DFT results

| Formula | Space group | System | Method | Remark | Result | lab value |
|---|---|---|---|---|---|---|
| SrAl2TiO6 | Imm2 | - | DFT (PBE) | - | unit cell dimension a 5.435 Å; unit-cell parameter b 7.486 Å; c lattice constant 5.149 Å; D_calc 4.525 g/cc; mean nearest-neighbor separation 1.929 Å; shortest center-to-vertex distance in the Sr coordination polyhedron 2.277 Å | - |
| Ru₂TaTi | P4/mmm, tetragonal | - | AM05 | - | formation energy from the elements -0.51 eV/atom | - |
| AuCoC₂Se₂ | Pc, monoclinic | - | DFT (PBE) | - | unit cell dimension a 5.424 Å; unit-cell parameter b 5.626 Å; c lattice constant 5.414 Å; D_calc 8.804 g/cc; mean nearest-neighbor separation 1.997 Å; lattice angle β of the conventional cell 90.99 ° | - |
| GaCuSiO₄ | Cc, monoclinic | +0.5% equibiaxial strain in (001) | DFT (r2SCAN) | - | energy difference ΔE with respect to the unstrained lattice 0.319 meV/atom; mean in-plane stress (negative in compression) 0.894 GPa | - |
| GeCO₄ | C2, monoclinic | at 5 gigapascals | PET-MAD-S 1.6 (machine-learned potential) | - | atomic volume 12.0 Å³/atom | - |
| cubic perovskite TaKO₃ | - | - | HSE06@PBE | - | computed E_g^dir 4.502 eV | smallest direct gap 4.35 eV (single crystal, spectroscopic ellipsometry) |
| CaNa | P4/mmm, tetragonal | in the unit cell of SrCa | DFT (PBE) | doubtful | average Fermi velocity 5.621 10⁵ m/s | - |
| AlMo₃C₂ MAX phase | - | - | DFT-LDA | - | DOS within ~0.4 eV of E_F 0.719 states/eV per atom | - |